Simulation summary

Compound, Symmetry, System, Theory, Remark, Result, measured
SSeSi, "C2/m, no. 12", pressure: 4 GPa, HSE06+D3, -, calculated electronic band gap 2.72 eV, -
AlCa3Ga2NbO14Si2, "C2, no. 5", -0.5% strain applied along the [100] axis, r2SCAN, -, wavenumber of the lowest-lying optical phonon at the Brillouin zone centre (negative if imaginary) 57.31 cm⁻¹; one-third of the trace of the high-frequency dielectric tensor 3.291; static refractive index n(0) averaged over directions 1.814, -
MgS3Sr2, "P-3m1, no. 164", -, r2SCAN, -, CBM effective mass 0.44 mₑ, -
BaBiO6Pt, "P312, no. 149", -, HSE06, -, E_f -1.08 eV atom⁻¹, -
Ga2PdSrZn, "I-4m2, no. 119", -, r2SCAN, -, c-axis resistivity–mean free path product 16.09 10⁻¹⁶ Ω m², -
CsN2P, "Fd-3m, no. 227", -, GAM, -, wavenumber of the lowest-lying optical phonon at the Brillouin zone centre (negative if imaginary) 148.6 cm⁻¹, -
fergusonite yttrium orthotantalate, "C2/c, no. 15", pressure: 4.5 GPa, LDA, -, atomic volume 11.5 Å³ per atom, YTaO4 (P2/c) at ambient pressure: volume = 12.21 Å³/atom (diffraction)
BaLaO6RuSr, "R3, no. 146", +3% strain applied along the [11-20] axis, r2SCAN, not the ground state, wavenumber of the lowest-lying optical phonon at the Brillouin zone centre (negative if imaginary) 60.15 cm⁻¹, -